Simulation summary

| Compound | Space group | System | experiment | Theory | Remark | Result |
|---|---|---|---|---|---|---|
| CuNiS₂ | R3m | - | - | r²SCAN+rVV10 | - | shear modulus 32 GPa; Young's modulus 87 GPa |
| Sc4SbS3 | P63/mmc | (20-21) surface | - | r²SCAN+rVV10 | - | surface energy 1.19 J/m2 |
| BiInO₄ | P2₁/c | - | - | DFT (r2SCAN) | - | density 8.01 g/cm³; energy above competing phases 23 meV/atom; cohesive energy 3.98 eV/atom |
| Cu₄ZrTe₄ | I4̄2m | - | - | hybrid DFT (HSE06) | - | calculated least direct gap 2.17 eV |
| bismuth orthosilicate (Bi₄Si₃O₁₂) | I4̄3d | - | - | DFT (r2SCAN) | - | electronic permittivity by r2SCAN 3.93 |
| AgCuSnTe3 | P21/m | (001) surface | - | RPBE | relaxed again to a volume 11% larger than its try's | adsorption energy of H by RPBE 0.248 eV |
| SrMg₆Al₂ (011̄2) surface | R3̄m | - | - | r²SCAN+rVV10 | - | work function 3.26 eV |
| SrSiO3 | Pm-3m | - | SrSiO3 (C2/c): volume 14.87 Å³/atom (293 K, diffraction) | DFT (r2SCAN) | - | volume 9.8 Å³/atom |
| Y7InCr8Te8O48 | P-1 | - | - | r²SCAN+U | - | bulk modulus 163 GPa |
| ZrNiGe | P6̄2m | - | - | DFT (r2SCAN) | - | formation energy -0.70 eV/atom |
| Ga4Al2O9 | P-3c1 | - | - | DD-r²SCANH with spin-orbit coupling | - | calculated band gap 7.02 eV |
| MgCoNi | Cmcm | - | - | DFT (r2SCAN) | - | density 6.00 g/cm³; energy above competing phases 34 meV/atom; cohesive energy 3.76 eV/atom; states at Fermi level 0.60 per eV per atom |
| KSrBiWO6 | P42/nnm | (111) surface | - | DFT (r2SCAN) | may be polar | surface energy 0.92 J/m2 |
| Sc₆GaTe₃S₂ (1 0 1̄) surface | C2/m | - | - | r²SCAN+rVV10 | - | work function 3.51 eV |
| Ti₄Cd₂O | C2/m | - | - | DFT (r2SCAN) | - | net magnetic moment 0.00 μB/atom |
| Ba₂YInTe₅ | Cmc2₁ | - | - | derived from HSE06, and from the study of doping limits (r²SCAN+rVV10, against HSE06's band edges) | - | span between the two doping limits 1.80 eV |
| Ca₂Ni₆P₃ (101̄0) surface | P6̄2m | - | - | DFT (r2SCAN) | - | adsorption energy of whole CH4 in r2SCAN -0.23 eV |
| indium molybdate (In₂Mo₃O₁₂) | Pbcn | - | - | hybrid DFT (HSE06) | - | calculated band gap 5.50 eV |
| ZrCd | P4/mmm | - | - | DFT (r2SCAN) | the magnetic order is undecided | largest atomic moment 0.49 μB; magnetisation 0.00 T; size of the spin polarisation at Fermi level 0.00 %; lead of parallel spins over the best other order -4 meV per magnetic atom |
| barium cadmium tantalate (Ba₃CdTa₂O₉) | P3̄m1 | - | - | DFT (r2SCAN) | - | volume 14.6 Å³/atom |
| Sc₂TeS₂ | Immm | - | - | r²SCAN+rVV10, without spin-orbit coupling, averaged at 300 K, over all directions | - | mean hole mass 0.31 mₑ |
| Y₂AgS | Cmcm | - | - | DFT (r2SCAN) | - | net magnetic moment 0.00 μB/atom |
| PrPt₂Zn₄ (3 0 1) surface | P4₂/mnm | - | - | DFT (r2SCAN) | - | surface energy 1.28 J/m2 |
| Sr₄Cu₂O₇ | C2/m | - | - | r²SCAN+U | the magnetic order is undecided | net magnetic moment 0.04 μB/atom |